DFT results

formula	symmetry	case	expt.	functional	remark	result
CaZnBr2	No. 166	-	-	DFT-LDA	doubtful: it relaxed to a cell whose proportions differ from the given one's by over 8%	C44 4.52 GPa; ν_VRH 0.280; longitudinal sound speed in the polycrystalline material 2.527 km/s; polycrystalline shear wave velocity 1.397 km/s; Debye temperature from elastic constants 147.0 K
MnFeSn2	No. 225	-	-	WC	-	atomic volume 16.1 Å3/atom
Er3InC	No. 221	on the lattice of Er3InO	-	DFT (r2SCAN)	-	magnetization M 1.81 μB/atom
SrAg2GeP	No. 107	-	-	MACE-MPA-0 (machine-learned potential)	-	E_f -0.43 eV per atom
AgGa3As2Te2	No. 115	-	-	DFT-LDA	-	C44 28.52 GPa; ν_VRH 0.324; longitudinal sound speed in the polycrystalline material 4.021 km/s; polycrystalline shear wave velocity 2.050 km/s; Debye temperature from elastic constants 231.7 K
MgSc2In3	P2/m	-	-	HISS	-	calculated band gap 0.00 eV
ZnGa2Se2Te2	No. 1	-	-	DFT (r2SCAN)	-	atomic volume 27.5 Å3/atom
AgInSe2	R-3m	+1.5% uniaxial strain along [1-100]	AgInSe2 (α-NaFeO2 type, R-3m): a = 3.947, c = 19.884 Å (300 K, high-pressure phase, metastable at 1 bar); unstrained AgInSe2 (chalcopyrite, I-42d): density 5.82 g/cm³ (298 K)	DFT (r2SCAN)	-	length of lattice vector a 4.003 Å; c lattice constant 19.96 Å; density 6.929 g/cm^3; ⟨dNN⟩ 2.727 Å; d_min(Se–first shell) 2.719 Å; first-shell Se bond distance (max.) 2.975 Å
Cu6TaVSe8	No. 115	-	-	PET-OMat-S (machine-learned potential)	-	E_f -0.50 eV per atom
GaAl3PAs3	Amm2	-1.5% biaxial strain in the (001) plane	-	hybrid DFT (HSE06)	-	calculated minimum vertical band gap 2.074 eV
TbCu2Al3	No. 191	-	-	HISS	-	calculated band gap 0.00 eV
Nb5Ta2	R-3m	-	-	DFT (r2SCAN)	-	atomic volume 18.0 Å3/atom
bixbyite yttria	-	-	band gap 5.6 eV (approximate value)	DFT-LDA	-	calculated band gap 4.04 eV
MoCr7	No. 139	-	-	DFT (PBEsol)	without LO-TO splitting	ω_max(Γ) 325 cm-1
Sc2NiSb	No. 38	-	-	DFT-LDA	-	atomic volume 19.0 Å3/atom
YNbSi	No. 129	-	-	DFT (r2SCAN)	-	atomic volume 20.8 Å3/atom
InGaAl4As6	No. 156	-	-	PET-MAD-S 1.6 (machine-learned potential)	-	atomic volume 23.8 Å3/atom
Mo (molybdenum)	No. 70	-	Mo (Im-3m): density 10.22 g/cm³ (at STP)	DFT (r2SCAN)	-	density 9.973 g/cm^3; ⟨dNN⟩ 2.643 Å; length of lattice vector a 2.643 Å; b lattice parameter 5.435 Å; c lattice constant 8.896 Å; ⟨dNN⟩ (Mo site, 10-fold coordination) 2.813 Å
Y2Tl2TeS3	Cm	-	-	DFT (PBEsol)	-	effective mass of electrons 1.07 m_e
B1 yttrium nitride	-	-1.5% uniaxial strain along [001]	unstrained YN (Fm-3m): volume 14.50 Å³/atom (diffraction)	TM	-	atomic volume 14.5 Å3/atom
Mo8Pd	I4/mmm	-	-	SG4	-	E_f 0.11 eV per atom
Zr2Mo	No. 164	on the lattice of Ta2Mo	-	BEEF-vdW	-	electronic DOS in a window of about ±0.2 eV centered on the Fermi energy 1.325 states/eV per atom
Ga6AlN7	No. 119	-	-	DFT (PBEsol)	-	static dielectric constant κ 10.2
thortveitite-type scandium pyrogermanate	-	+1.5% biaxial strain in the (100) plane	-	DFT (r2SCAN)	-	calculated minimum vertical band gap 5.012 eV